formula & space group & system & measured & theory & average volume per atom [Å³/atom] \\
\hline
Cr7Ge & Pm-3 & - & - & DFT-LDA & 11.2 \\
Ti$_{3}$SiB & #63 & pressure: 2 GPa & - & r2SCAN meta-GGA & 14.0 \\
rubidium iodide (RbI) & #160 & - & RbI (Fm-3m): volume = 49.47 Å³/atom (diffraction) & DFT (PBEsol) & 48.6 \\
Sb$_{4}$Se$_{3}$ & #166 & biaxial ε$_{∥}$ = -3%, (0001) plane & - & rev-vdW-DF2 & 27.7 \\
AlCo$_{2}$ & #227 & - & - & DFT (PBEsol) & 11.7 \\
chloroaniline (C$_{6}$H$_{6}$ClN) & #11 & - & - & r2SCAN+D3(BJ) & 10.6 \\
HgPd$_{2}$Ag & #225 & - & - & HSE06 hybrid DFT & 16.9 \\
Y$_{2}$Au$_{3}$Si & #25 & - & - & r2SCAN meta-GGA & 20.9 \\
cubic bismuth stannate & - & +2% uniaxial deformation along [110] & - & r2SCAN meta-GGA & 13.8 \\
palladium trifluoride (PdF$_{3}$) & #167 & biaxial ε$_{∥}$ = +2.4%, (10$\bar{1}$0) plane & unstrained PdF3 (R-3c): volume = 12.78 Å³/atom (diffraction) & DFT (PBEsol) & 13.4 \\
Zr$_{6}$RuRh & #139 & - & - & PET-MAD-S 1.6 (machine-learned potential) & 20.4 \\
FeNi$_{5}$ & #123 & - & - & r2SCAN meta-GGA & 10.7 \\
In2CO & R-3m & +0.8% biaxial strain in the (0001) plane & - & DFT (PBEsol) & 14.9 \\
PbCdSn$_{4}$S$_{6}$ & #10 & pressure: 6 GPa & - & MACE-MPA-0 (machine-learned potential) & 22.6 \\
Zr6CN4O & C2 & +1.5% biaxial strain in the (001) plane & - & r2SCAN meta-GGA & 12.5 \\
Tl3AsS3 & R3m & +1.6% biaxial strain in the (0001) plane & unstrained Tl3AsS3 (R3m): volume = 26.41 Å³/atom (diffraction) & DFT-LDA & 24.5 \\